Computed values

HfZrS4 (C2/c) by DSH -> calculated widest gap near the Fermi level 1.967 eV, calculated gap between filled and empty levels 1.967 eV
NaBa2Ta3O9 (P-3m1), neutral barium interstitial (Ba_{i}), 30-atom simulation cell, with respect to the elemental phases by GGA-PBEsol -> formation energy 9.5 eV
ScAuGa (P-6m2), gallium-site mercury (HgGa), 1 in every 12 substituted by AM05 (remark: doubtful: it includes the strain energy of another functional's geometry) -> substitution energy 0.6 eV
Ti2Cu3 (I4/mmm) by HSE -> density of states within about 0.4 eV of the Fermi level 0.433 states/eV per atom, spin polarisation near the Fermi level -10.67 %, largest spin moment on one atom 0.632 μB
BaPdI4O12 (P1) by HSEsol -> calculated widest gap near the Fermi level 3.855 eV, calculated gap between filled and empty levels 3.855 eV; vs measured: band gap = 1.97 eV (UV-vis diffuse reflectance)
Al2InGa3As2Sb4 (C2) by GGA-PBEsol -> formation energy 0.0 eV/atom
NaPt3O4 (Pm-3n), platinum-site tin (SnPt), 1 in every 12 substituted by HSE -> density of states within about 0.4 eV of the Fermi level 0.092 states/eV per atom
Ti2AgAl3 (P3m1), (11-20) surface, 4.4 Å film by HSE (remark: doubtful: it includes the strain energy of another functional's geometry) -> surface energy 1.5 J/m2
SnZnS2 (Cm), free-standing 2D crystal, 1L by r2SCAN+D3(BJ)-ATM+SOC -> cleavage energy 0.3 J/m2
rammelsbergite (NiAs2), (100) slab, 7.1 Å thick film by r2SCAN+rVV10 -> work function 5.0 eV
Sn2TiS4Se2 (C2/m) by LDA -> density of states within about 0.4 eV of the Fermi level 0.214 states/eV per atom
ErSeI (Pmmn) by rVV10 (remark: not the ground state; doubtful) -> density of states within about 0.2 eV of the Fermi level 1.636 states/eV per atom
Au3In2Bi (Cmcm) by SevenNet-l3i5 (machine-learned potential) -> shear modulus (Hill average) 12.33 GPa, Young's modulus (Hill average) 34.97 GPa, Poisson's ratio (Hill average) 0.418, longitudinal speed of sound in a polycrystal 2.728 km/s, transverse speed of sound in a polycrystal 1.024 km/s, elastic Debye temperature 119.6 K
B2 PdCu (Pm-3m), Ag substituting for Pd, 1 in 16 by r²SCAN -> substitution energy 0.1 eV
BaAg2Sn3 (P6/mmm), neutral silver vacancy defect (VAg), 36-atom simulation cell, with respect to the elemental phases by HSE (remark: doubtful: it includes the strain energy of another functional's geometry) -> formation energy 0.1 eV
AgAl3 (Pmmn) by WC -> density of states within about 0.2 eV of the Fermi level 0.298 states/eV per atom